DFT results

Formula	Symmetry	System	Method	Average volume per atom [Å³ per atom]	experimental value
SnP	C2/m, monoclinic	-	r²SCAN+rVV10	25.5	-
ordered Al0.5Sc0.25Ga0.25N	R3m, rhombohedral	-	DFT-LDA	9.1	-
W3Mo	Cmmm	-	DFT (PBEsol)	15.6	-
MgPbSeS	I41md, tetragonal	-	PBE0-1/3	23.7	-
Rb2Cs2ThO4	C2/m, monoclinic	-	r²SCAN+D4	24.1	-
wurtzite CdSe	P63mc	-	BEEF-vdW	30.6	volume 28.05 Å³/atom (diffraction)
Na2BiInTe4	P2/m, monoclinic	-	MACE-MPA-0 (machine-learned potential)	32.4	-
SrMg2P2	I4/mmm, tetragonal	-	HSE03	22.6	-
Nb3ZrS5Te3	P3m1, trigonal	-	r²SCAN+D3(BJ)	22.7	-
InAl2N3	P3m1, trigonal	[0001] axis strained uniaxially by -3%	MACE-MPA-0 (machine-learned potential)	12.0	-
Pb5Sn2S5Se2	R3m	-	HSE06 hybrid DFT	26.8	-
α-Sc	-	-	DFT-LDA	22.5	volume 24.97 Å³/atom (diffraction)